| compound | space group | case | method | remark | result | expt. |
|---|---|---|---|---|---|---|
| trigonal HfSnS4 | #156 | +2.25% shear strain between [1-100] and [11-20] | PET-OMAD-S+D3(BJ) (machine-learned potential) | - | E_strain 1.720 meV per atom; shear stress σ_s 1.165 GPa | - |
| Mg8SnSiGe2 | I4/mmm | - | optB88-vdW | doubtful: it includes the strain energy of another functional's geometry | enthalpy of formation -0.27 eV/atom | - |
| GaB5N4P2 | P3m1 | - | PBE+D3(BJ) | - | density of states within about 0.4 eV of the Fermi energy 0.156 states/eV per atom | - |
| KMn2Se2O10 | C2/m | - | PBE+U | - | lattice parameter a 9.343 angstrom; length of lattice vector b 6.218 angstrom; c-axis lattice parameter 8.566 angstrom; lattice angle β of the conventional cell 111.6 ° | - |
| α-quartz silica | - | -2% biaxial strain in the (0001) plane | BKS (force field) | - | lowest ω_opt(Γ) (< 0 if imaginary) 179.4 1/cm | - |
| rhombohedral NaSbTe2 | #166 | - | CHGNet 0.3.0 (machine-learned potential) | - | average volume per atom 32.1 Å^3/atom | - |
| cubic CsRbPtI6 | #216 | -2.4% biaxial strain in the (111) plane | r²SCAN | - | E_strain 4.344 meV per atom; direction-averaged in-plane stress σ_ip (positive for tension) -0.728 GPa | - |
| MoSSe | - | sheet, -3% biaxial strain in its plane | LDA | - | theoretical energy gap 1.59 eV | - |
| trigonal Sb2AlP2As | #156 | - | LAK | doubtful: it includes the strain energy of another functional's geometry | enthalpy of formation -0.02 eV/atom | - |
| α-gallium oxide | - | - | SevenNet-0+D3(BJ) (machine-learned potential) | - | energy difference ΔE with respect to the C2/m phase 17.16 meV per atom | - |
| trigonal Sn3S4Se2 | #164 | -1.5% biaxial strain in the (0001) plane | MACE-MPA-0+D3(BJ) (machine-learned potential) | - | E_strain 5.376 meV per atom; direction-averaged in-plane stress σ_ip (positive for tension) -2.523 GPa | - |
| A15 Nb3Al | Pm-3n | +1% uniaxial strain along [110] | PBE | doubtful: the cells may differ in a second way, such as a distortion that only some of them made, so their differences needn't come from the stated change | density of states within about 0.2 eV of the Fermi energy 1.429 states/eV per atom; E_strain -2.086 meV per atom; σ (uniaxial, tension positive) -0.149 GPa | - |
| trigonal Zn2SeTe | #156 | - | PBEsol | - | lowest ω_opt(Γ) (< 0 if imaginary) 41.43 1/cm | - |
| tetragonal Sr2PbNbO6 | #123 | - | PBE | - | density of states within about 0.2 eV of the Fermi energy 0.086 states/eV per atom | - |
| rhombohedral GaAl3O6 | #146 | +4.5% shear strain between [11-20] and [1-100] | LAK | - | theoretical energy gap 5.89 eV | GaAl3O6 (alloy, R-3c): band gap 7.88 eV (film, XPS energy-loss onset) |
| Li4ScNbN4 | P2/m | -1% uniaxial strain along [100] | PBEsol | - | theoretical minimum vertical band gap 1.014 eV | - |
| rhombohedral In3AlO6 | #146 | +3.6% shear strain between [1-100] and [0001] | PBE | - | E_strain 3.152 meV per atom; shear stress σ_s 2.325 GPa | - |
| monoclinic MgZnAl4O8 | #8 | - | SevenNet-l3i5 (machine-learned potential) | - | average volume per atom 10.0 Å^3/atom | - |
| In2GaAlN4 | P3m1 | - | PBE | doubtful: it includes the strain energy of another functional's geometry | enthalpy of formation -0.33 eV/atom | - |
| Ge2BiGaTe5 | P3m1 | +2% uniaxial strain along [1-100] | LDA | doubtful: the cells may differ in a second way, such as a distortion that only some of them made, so their differences needn't come from the stated change | density of states within about 0.2 eV of the Fermi energy 0.340 states/eV per atom | - |
| tetragonal PbZrO2Se | #123 | at 15 GPa | PBE | doubtful: the cell may not be fully relaxed | average volume per atom 17.0 Å^3/atom | - |
| orthorhombic AlInAu2Sb4 | #16 | on the lattice of AlInGa2Sb4 | PBEsol | - | mean nearest-neighbor separation 2.837 angstrom; average nearest-neighbor distance at the 6-coordinate Au site 2.909 angstrom | - |
| rhombohedral AgScS2 | #160 | - | PET-OMat-S (machine-learned potential) | - | single-crystal elastic constant C11 98.19 GPa; single-crystal elastic constant C12 40.18 GPa; single-crystal elastic constant C13 49.61 GPa; single-crystal elastic constant C33 141.7 GPa; single-crystal elastic constant C44 -19.54 GPa | - |
| monoclinic GaIn3PSb2As | #6 | - | HSE06 | - | theoretical energy gap 0.46 eV | - |
| orthorhombic InGaSe2 | #23 | +2% biaxial strain in the (001) plane, other dimensions held | PBE | doubtful: the gap is so narrow that the bands may be inverted | m_e* 0.43 m0 | - |
| orthorhombic Nb4CN3 | #44 | +2.4% uniaxial strain along [010] | PBEsol | - | distance from C to its farthest first-shell neighbor 2.236 angstrom; mean ε_trans -0.392 % | - |
| monoclinic Zn6MoWN8 | #6 | - | HSE06@PBE | - | theoretical energy gap 3.68 eV | - |
| Sn2CSi5 | P-42m | - | SevenNet-0 (machine-learned potential) | - | average volume per atom 20.1 Å^3/atom | - |
| HgZnTe2 | P3m1 | P3m1 order with 17% unlike pairs | PBE | - | total energy minus that of the P3m1 configuration in which 33% of pairs are unlike -0.442 meV per atom | - |
| trigonal MgZnO2 | #156 | - | PBEsol | without LO-TO splitting | highest Γ-point phonon frequency 532 1/cm | - |
| hexagonal WReS2Te2 | #187 | - | PET-OMat-S (machine-learned potential) | doubtful: it includes the strain energy of another functional's geometry | enthalpy of formation -0.11 eV/atom | - |
| monoclinic Ga2Al3P2As3 | #8 | - | BLYP | - | hole effective mass (harmonic mean over directions) 0.189 m0 | - |